[rev-vdW-DF2] Ga₂Se₅ (space group C2/m, #12): volume = 25 Å³ per atom
[r²SCAN] TiW3 (space group Fm-3m): volume = 16 Å³ per atom
[r²SCAN] C₂N₂O₂Sr (space group R3c, #161): volume = 12 Å³ per atom [lab value: volume 12.28 Å³/atom (diffraction)]
[r²SCAN] Be₅Pt (space group F4̄3m, #216): volume = 9 Å³ per atom
[r2SCAN+rVV10] BiIn₂Te (space group I4₁/amd, #141): volume = 30 Å³ per atom
[r²SCAN] Ca2PN3 (space group Cmce): volume = 12 Å³ per atom
[r2SCAN+rVV10] Mg₂Se₄Si (space group Pnma, #62): volume = 23 Å³ per atom
[r²SCAN] HfRu₄₈W₁₅ (space group Fmm2, #42): volume = 14 Å³ per atom
[r²SCAN] Er4Pb2C (space group I4/mmm): volume = 25 Å³ per atom
[vdW-DF-cx] Nb2CSe2 (space group P-3m1): volume = 17 Å³ per atom
[r2SCAN+rVV10] B₂KPt₆Tl (space group P6/mmm, #191): volume = 15 Å³ per atom
[r2SCAN+rVV10] Bi₄ThY₃ (space group Cmmm, #65): volume = 32 Å³ per atom
[r²SCAN] IrLa₂O₆ (space group P2₁2₁2₁, #19): volume = 15 Å³ per atom
[r2SCAN+rVV10] Co₂CuGeSn (space group Pmma, #51): volume = 14 Å³ per atom
[r2SCAN+U] Li₃Ni₄O₈Sb (space group P1̄, #2): volume = 9 Å³ per atom
[HSE] HfO₄Ti (space group Cmmm, #65): volume = 11 Å³ per atom
[HSE] Sc2ZrO5 (space group Pnma): volume = 12 Å³ per atom
[r²SCAN] Fe₃Mn₃Si₂ (space group R3m, #160): volume = 12 Å³ per atom
[r2SCAN+U+rVV10] Ti5Sn5O14 (space group P1): volume = 14 Å³ per atom
[r²SCAN] Tl2Cu2SnTe4 (space group Ibam): volume = 31 Å³ per atom
[r2SCAN+rVV10] PbPo₂ (space group I4/mcm, #140): volume = 35 Å³ per atom
[r2SCAN+rVV10] N₅Sc₆ (space group C2/m, #12): volume = 12 Å³ per atom
[r²SCAN] Ba₂N₃Ta (space group C2/c, #15): volume = 20 Å³ per atom
[GGA-PBEsol] Ni7Cu3 (space group C2/m): volume = 11 Å³ per atom
[r²SCAN] Li2SrSnS4 (space group I-42m): volume = 22 Å³ per atom [lab value: volume 21.94 Å³/atom (296 K, diffraction)]
[r2SCAN+rVV10] Hf₃NbO (space group Pm3̄m, #221): volume = 17 Å³ per atom
[r²SCAN] TmCuMo2O8 (space group P2/c): volume = 12 Å³ per atom
[r²SCAN] Hf₂OZr₂ (space group P4/mmm, #123): volume = 18 Å³ per atom
[r²SCAN] CdCu₂GeSe₄ (space group Pmn2₁, #31): volume = 23 Å³ per atom
[r²SCAN] ScAsO3 (space group Pnma): volume = 12 Å³ per atom
[r²SCAN] K2AuBi (space group Cmcm): volume = 35 Å³ per atom
[r²SCAN] As₂Mn₃ (space group C2/m, #12): volume = 17 Å³ per atom